Simulation summary

hexagonal boron phosphide (space group #194) (at 3 GPa) was studied in rev-vdW-DF2, where its stiffness matrix element C44 equals 12.08 GPa and its Poisson's ratio (Voigt–Reuss–Hill average) equals 0.247. As measured, BP (F-43m) at ambient pressure has a Poisson's ratio of 0.19.
Within GFN1-xTB (tight binding), InGa2P3 (space group I-4m2) is found to have a stiffness matrix element C44 of 45.12 GPa, a Poisson's ratio (Voigt–Reuss–Hill average) of 0.292, a theoretical Vickers hardness (Hv, empirical model) of 5.273 GPa, a longitudinal sound velocity vl (polycrystalline) of 5.380 km s⁻¹, an aggregate shear-wave velocity VS of 2.918 km s⁻¹ and a Debye temperature derived from elastic moduli of 338.8 K.
Within r2SCAN, B2 RuV is found to have a stiffness matrix element C44 of 103.3 GPa.
Within SevenNet-0 (machine-learned potential), trigonal Fe2MnNi9 (space group #164) is found to have a stiffness matrix element C44 of 50.21 GPa, a Poisson's ratio (Voigt–Reuss–Hill average) of 0.354, a longitudinal sound velocity vl (polycrystalline) of 5.456 km s⁻¹, an aggregate shear-wave velocity VS of 2.595 km s⁻¹ and a Debye temperature derived from elastic moduli of 389.3 K.
trigonal Cd2SeTe (space group #156) was studied in PET-OMat-S (machine-learned potential), where its stiffness matrix element C44 equals 11.84 GPa, its Poisson's ratio (Voigt–Reuss–Hill average) equals 0.341, its longitudinal sound velocity vl (polycrystalline) equals 3.241 km s⁻¹, its aggregate shear-wave velocity VS equals 1.591 km s⁻¹ and its Debye temperature derived from elastic moduli equals 165.7 K.
tetragonal Ca2O6TiZr (space group #123) was studied in rigid-ion Morse (force field), where its stiffness matrix element C44 equals 79.63 GPa.
wurtzite GaP (space group P63mc) was studied in PET-MAD-S 1.6 (machine-learned potential), where its stiffness matrix element C44 equals 41.30 GPa, its Poisson's ratio (Voigt–Reuss–Hill average) equals 0.238, its theoretical Vickers hardness (Hv, empirical model) equals 7.596 GPa, its longitudinal sound velocity vl (polycrystalline) equals 5.955 km s⁻¹, its aggregate shear-wave velocity VS equals 3.490 km s⁻¹ and its Debye temperature derived from elastic moduli equals 422.7 K. Experiment gives GaP (F-43m) a Poisson's ratio of 0.31 (single crystal), a longitudinal speed of sound of 6.32 km/s (298 K), a transverse speed of sound of 3.75 km/s and a Debye temperature of 444 K (from elastic constants). Experiment gives GaP (sphalerite, F-43m) a Vickers hardness of 940 kgf/mm² (50 g load, square pyramid).
rhombohedral S8Sn3Ti (space group #166) was studied in SevenNet-l3i5 (machine-learned potential), where its stiffness matrix element C44 equals 18.76 GPa, its Poisson's ratio (Voigt–Reuss–Hill average) equals 0.272, its longitudinal sound velocity vl (polycrystalline) equals 4.078 km s⁻¹, its aggregate shear-wave velocity VS equals 2.282 km s⁻¹ and its Debye temperature derived from elastic moduli equals 264.0 K.
Within MACE-MPA-0 (machine-learned potential), NbRu (space group P4/mmm) is found to have a stiffness matrix element C44 of 38.57 GPa, a Poisson's ratio (Voigt–Reuss–Hill average) of 0.369, a longitudinal sound velocity vl (polycrystalline) of 5.288 km s⁻¹, an aggregate shear-wave velocity VS of 2.411 km s⁻¹ and a Debye temperature derived from elastic moduli of 321.0 K.
Within PET-OMAD-S+D3(BJ) (machine-learned potential), wurtzite CdS (space group P63mc) is found to have a stiffness matrix element C44 of 12.99 GPa, a Poisson's ratio (Voigt–Reuss–Hill average) of 0.392, a longitudinal sound velocity vl (polycrystalline) of 4.120 km s⁻¹, an aggregate shear-wave velocity VS of 1.735 km s⁻¹ and a Debye temperature derived from elastic moduli of 202.3 K. In experiments on it, the C44 is 14.89 GPa (quoted from Bolef et al.), the Poisson's ratio is 0.38, the longitudinal speed of sound is 4.24 km/s (wurtzite), the transverse speed of sound is 1.76 km/s and the Debye temperature is 219.32 K (wurtzite, from elastic constants).
Within PBEsol, fluorite-type PtGa2 (space group Fm-3m) (on the lattice of PtAl2) is found to have a stiffness matrix element C44 of 28.51 GPa.
SnSi5 (space group P3m1) (on the lattice of GeSi5) was studied in PET-MAD-S 1.6 (machine-learned potential), where its stiffness matrix element C44 equals 38.60 GPa.
Within SevenNet-0 (machine-learned potential), trigonal CGe7 (space group #156) (remark: doubtful: it relaxed to a cell whose proportions differ from the given one's by over 8%) is found to have a stiffness matrix element C44 of 21.85 GPa.
cubic rhodium aluminide (space group #221) (on the lattice of RhIn) was studied in PBEsol, where its stiffness matrix element C44 equals 46.95 GPa, its Poisson's ratio (Voigt–Reuss–Hill average) equals 0.246, its longitudinal sound velocity vl (polycrystalline) equals 4.267 km s⁻¹, its aggregate shear-wave velocity VS equals 2.477 km s⁻¹ and its Debye temperature derived from elastic moduli equals 323.2 K.
Within PET-OMAD-S (machine-learned potential), AlVC2 (space group P3m1) is found to have a stiffness matrix element C44 of 83.23 GPa.
Within SevenNet-0 (machine-learned potential), tetragonal AgCoCu6 (space group #123) is found to have a stiffness matrix element C44 of 52.13 GPa, a Poisson's ratio (Voigt–Reuss–Hill average) of 0.374, a longitudinal sound velocity vl (polycrystalline) of 4.364 km s⁻¹, an aggregate shear-wave velocity VS of 1.957 km s⁻¹ and a Debye temperature derived from elastic moduli of 282.8 K.
Within r²SCAN+rVV10, Au (space group I4/mmm) is found to have a stiffness matrix element C44 of 34.58 GPa.
Within PET-OMat-S (machine-learned potential), Cd6S5Te (space group P3m1) is found to have a stiffness matrix element C44 of 14.38 GPa.
rhombohedral F2O2SmY (space group #160) was studied in SevenNet-0 (machine-learned potential), where its stiffness matrix element C44 equals 64.41 GPa, its Poisson's ratio (Voigt–Reuss–Hill average) equals 0.298, its longitudinal sound velocity vl (polycrystalline) equals 5.630 km s⁻¹, its aggregate shear-wave velocity VS equals 3.021 km s⁻¹ and its Debye temperature derived from elastic moduli equals 416.4 K.
Within SevenNet-0+D3(BJ) (machine-learned potential), rhombohedral GaInSe2 (space group #160) is found to have a stiffness matrix element C44 of 7.59 GPa.
trigonal FeNi5 (space group #164) was studied in EAM (force field), where its stiffness matrix element C44 equals 63.38 GPa.
tetragonal Ge2MoSi2W (space group #99) was studied in PET-OMat-S (machine-learned potential), where its stiffness matrix element C44 equals 144.3 GPa, its Poisson's ratio (Voigt–Reuss–Hill average) equals 0.194, its longitudinal sound velocity vl (polycrystalline) equals 6.326 km s⁻¹, its aggregate shear-wave velocity VS equals 3.897 km s⁻¹ and its Debye temperature derived from elastic moduli equals 525.1 K.
Hf3Nb3SnSb (space group R3) was studied in PET-OMat-S (machine-learned potential), where its stiffness matrix element C44 equals 51.88 GPa, its Poisson's ratio (Voigt–Reuss–Hill average) equals 0.365, its longitudinal sound velocity vl (polycrystalline) equals 4.043 km s⁻¹, its aggregate shear-wave velocity VS equals 1.865 km s⁻¹ and its Debye temperature derived from elastic moduli equals 229.6 K.
rhombohedral BiO6ScTi2 (space group #146) was studied in PET-OMat-S (machine-learned potential), where its stiffness matrix element C44 equals 55.57 GPa, its Poisson's ratio (Voigt–Reuss–Hill average) equals 0.347, its longitudinal sound velocity vl (polycrystalline) equals 5.953 km s⁻¹, its aggregate shear-wave velocity VS equals 2.878 km s⁻¹ and its Debye temperature derived from elastic moduli equals 421.1 K.
rhombohedral AsIn2P (space group #160) was studied in LDA (remark: doubtful), where its stiffness matrix element C44 equals 26.39 GPa, its Poisson's ratio (Voigt–Reuss–Hill average) equals 0.302, its theoretical Vickers hardness (Hv, empirical model) equals 4.391 GPa, its longitudinal sound velocity vl (polycrystalline) equals 4.375 km s⁻¹, its aggregate shear-wave velocity VS equals 2.331 km s⁻¹ and its Debye temperature derived from elastic moduli equals 261.6 K.
corundum-type indium(III) oxide was studied in PET-MAD-S 1.6 (machine-learned potential), where its stiffness matrix element C44 equals 68.01 GPa.
Within PBEsol, B2 AuMg (space group #221) is found to have a stiffness matrix element C44 of 58.63 GPa.
Within MACE-MPA-0 (machine-learned potential), trigonal CHfMo2N2 (space group #164) is found to have a stiffness matrix element C44 of 78.34 GPa.
Within MACE-MPA-0 (machine-learned potential), BaCaHf2O6 (space group P4/mmm) is found to have a stiffness matrix element C44 of 66.03 GPa, a Poisson's ratio (Voigt–Reuss–Hill average) of 0.275, a longitudinal sound velocity vl (polycrystalline) of 6.184 km s⁻¹, an aggregate shear-wave velocity VS of 3.444 km s⁻¹ and a Debye temperature derived from elastic moduli of 470.2 K.
Within SevenNet-l3i5 (machine-learned potential), rhombohedral S7Sn4Te (space group #160) is found to have a stiffness matrix element C44 of 15.32 GPa, a Poisson's ratio (Voigt–Reuss–Hill average) of 0.289, a longitudinal sound velocity vl (polycrystalline) of 3.474 km s⁻¹, an aggregate shear-wave velocity VS of 1.893 km s⁻¹ and a Debye temperature derived from elastic moduli of 212.9 K.
Heusler Ga2LiRh was studied in r2SCAN, where its stiffness matrix element C44 equals 88.93 GPa and its Poisson's ratio (Voigt–Reuss–Hill average) equals 0.349.
tetragonal CrN2Ti (space group #123) was studied in MACE-MPA-0 (machine-learned potential), where its stiffness matrix element C44 equals 67.50 GPa, its Poisson's ratio (Voigt–Reuss–Hill average) equals 0.318, its longitudinal sound velocity vl (polycrystalline) equals 7.356 km s⁻¹, its aggregate shear-wave velocity VS equals 3.803 km s⁻¹ and its Debye temperature derived from elastic moduli equals 613.5 K.